Simulation summary

## beta-BaFe2S4, neutral point defect V_{Ba}, relative to the pure elements, supercell of 28 atoms
SCAN results
remark: doubtful: it includes the strain energy of another functional's geometry
E_f: 7.06 eV

## trigonal CdMgO3Zn (P3m1, No. 156)
HSE06@PBE results
calculated width of the largest electronic gap close to E_F: 1.991 eV
calculated E_LUMO − E_HOMO: 1.991 eV

## NaCl-type thorium nitride
r2SCAN meta-GGA results
cell parameter a: 5.169 Å
lab value: a = 5.159 Å (fcc)

## Sc3InGa2N6 (Cm)
DFT (PBEsol) results
θ_D from elastic constants: 644.8 K
directional harmonic mean hole mass ⟨1/m_h*⟩⁻¹: 0.596 m0

## orthorhombic GeNiPdSi (Pmn21, No. 31), (100) surface plane, film thickness 3.4 Å
DFT (PBE) results
remark: doubtful: it includes the strain energy of another functional's geometry
surface energy γ: 1.37 J/m2

## monoclinic Bi3SbSe3Te3 (Cm, No. 8)
PET-MAD-S 1.6+D3(BJ) (machine-learned potential) results
Voigt–Reuss–Hill shear modulus: 16.63 GPa
VRH-averaged elastic modulus E: 42.38 GPa
maximum zone-centre vibrational frequency of the computational cell: 180.0 cm^-1

## defect chalcopyrite cadmium gallium sulfide
HSE06@PBE results
calculated width of the largest electronic gap close to E_F: 3.176 eV
calculated E_LUMO − E_HOMO: 3.176 eV
lab value: band gap 3.44 eV

## W2MoS6 (Cm)
DFT-LDA results
remark: doubtful: it includes the strain energy of another functional's geometry
ΔE_f: -1.06 eV atom⁻¹

## orthorhombic HfSiTa (Fmmm, No. 69)
SevenNet-l3i5 (machine-learned potential) results
ΔE_f: -0.63 eV atom⁻¹

## rhombohedral BiMnO3 (bismuth manganese trioxide) (R3c, No. 161)
r2SCAN meta-GGA results
remark: doubtful: it includes the strain energy of another functional's geometry
ΔE_f: -1.73 eV atom⁻¹

## InGa4AlN6 (P3m1), neutral N vacancy (site 5 of 6), 36-atom cell
DFT (PBE) results
average nearest-neighbor outward relaxation at the defect site: 0.029 Å
maximum displacement of a host atom from its unrelaxed position: 0.174 Å

## Al5Ga2InSe8, atomically thin sheet
PBE+D3(BJ) results
CBM effective mass: 0.54 m0

## tetragonal ZrSiS (zirconium silicon sulfide) (P4/nmm, No. 129), (100) surface plane, film thickness 8.8 Å
DFT (PBE) results
remark: doubtful: it includes the strain energy of another functional's geometry
surface energy γ: 1.62 J/m2

## trigonal ordered Sn0.0625Ge0.9375 (P3m1, No. 156), neutral point defect V_{Ge} (site 1 of 15), supercell of 48 atoms, under tin-rich conditions
r2SCAN meta-GGA results
remark: doubtful
E_f: 2.63 eV

## fcc Ir (Fm-3m)
AM05 results
density of states within about 0.4 eV of the Fermi energy: 0.978 states/eV per atom

## monoclinic HfS8TaZr2 (P2, No. 3), atomically thin sheet, layer number N = 1
optB88-vdW results
calculated energy gap: 0.00 eV

## β-trigermanium tetranitride, (0001) surface plane, film thickness 7.7 Å
r2SCAN meta-GGA results
VBM depth below vacuum: 6.16 eV

## orthorhombic GaSbTi (Fdd2, No. 43), (100) surface plane, film thickness 4.0 Å
DFT (PBE) results
average nearest-neighbor distance: 2.635 Å
film thickness t from the outermost nuclear positions: 3.375 Å
minimum interatomic distance: 2.513 Å

## orthorhombic ordered Hf0.5Ti0.5N (Pmmn, No. 59), (010) surface plane, film thickness 8.8 Å
rev-vdW-DF2 results
work function φ: 2.62 eV

## epsilon-gallium monoselenide, point defect Ge_{Ga} (site 1 of 2), sublattice concentration 1/16
PBE+D3(BJ) results
substitutional energy: 1.52 eV

## orthorhombic CoTe2 (cobalt ditelluride) (Pnnm, No. 58), neutral point defect V_{Te}, 24 atoms/cell
DFT (PBEsol) results
average nearest-neighbor outward relaxation at the defect site: 0.210 Å
maximum displacement of a host atom from its unrelaxed position: 0.288 Å

## tetragonal CsPbBr3 (caesium lead bromide) (I4/mcm, No. 140)
DFT (PBE) results
cell parameter a: 8.325 Å
lattice parameter c: 12.15 Å

## MnP-type molybdenum monoarsenide
SevenNet-l3i5 (machine-learned potential) results
volume: 16.5 Å³ per atom

## monoclinic CGe6Sn (Cm, No. 8)
SevenNet-l3i5 (machine-learned potential) results
volume: 21.7 Å³ per atom

## BaSeS (Cc)
GLLB-SC results
CBM effective mass: 0.29 m0

## rhombohedral HgK4P2 (R-3m, No. 166)
DFT (PBEsol) results
calculated width of the largest electronic gap close to E_F: 0.975 eV
calculated E_LUMO − E_HOMO: 0.975 eV

## monoclinic Al2GaIn2P5 (Cm, No. 8), neutral point defect V_{In} (site 2 of 2), 30 atoms/cell
DFT (PBEsol) results
average nearest-neighbor outward relaxation at the defect site: -0.425 Å
maximum displacement of a host atom from its unrelaxed position: 0.759 Å

## ScInN2 (I41/amd), (001) surface, 9.1 Å film
DFT (PBEsol) results
calculated energy gap: 0.24 eV

## GeSiO4 (I-4), In substituting for Si, 1 in 5
DFT (PBE) results
net μ_spin per cell: 1 μ_B
largest local magnetic moment (spin contribution): 0.110 μ_B

## tetragonal GaMgN (P4/nmm, No. 129), (100) surface plane, film thickness 4.8 Å
DFT (PBE) results
remark: doubtful: it includes the strain energy of another functional's geometry
surface energy γ: 1.37 J/m2

## rucklidgeite (Bi2PbTe4)
DFT (PBE) results
calculated energy gap: 0.29 eV
lab value: band gap 0.23 eV (an indirect gap, at 17 K, by angle-resolved photoemission, on a single crystal)

## monoclinic GaO3Sc (C2/m, No. 12)
DFT (PBE) results
remark: doubtful
directional harmonic mean hole mass ⟨1/m_h*⟩⁻¹: 1.436 m0